Calculated properties

InI2 (indium(I) tetraiodoindate(III)) (space group Pnna) by HSE06+D3 → volume 40.5 Å³/atom; vs observed: volume 42.98 Å³/atom (diffraction)